Compound	Space group	System	Functional	Calculated direct band gap [eV]	experiment
wurtzite MgTe	P63mc	+3% biaxial strain in the (10-10) plane, other dimensions held	HSE06@PBE	2.777	unstrained MgTe (β, wurtzite, P63mc): band gap 3.49 eV (direct)
Sc$_2$Ge$_2$Te$_5$	P$\bar{3}$m1	-	HSE06	1.066	-
MoO$_3$	-	sheet	HSE06@PBE	4.163	-
layered hexagonal AlN	-	-	HSE06@PBE	4.715	AlN (F-43m): smallest direct gap 5.93 eV (film, spectroscopic ellipsometry)
moschelite (HgI)	I4/mmm	at p = 3 GPa	r2SCAN+D3(BJ)	1.931	-
orthorhombic LiMgN	-	-3% isotropic strain within the (100) plane	PBEsol	2.151	unstrained LiMgN (alloy, Fm-3m): band gap 3.2 eV (photoacoustic spectroscopy)
HfSnS4	-	sheet	revPBE	1.034	-
WMo$_3$O$_{12}$	Pm	ε$_{biax}$ = +2.4% in the (001) plane, all other strains zero	r2SCAN+rVV10	2.869	-
half-Heusler HfPtSn	-	-	LDA	1.851	-
Mg$_2$CdZn$_2$S$_5$	Imm2	-	HSEsol	3.098	-
Mg$_5$ZnO$_6$	P31m	at p = 15 GPa	HSE06@PBE	5.207	-
sillimanite (Al$_2$SiO$_5$)	Pnma	-	PBEsol	5.163	band gap 9.1 eV (single crystal, XPS valence edge plus core-level electron energy loss onset)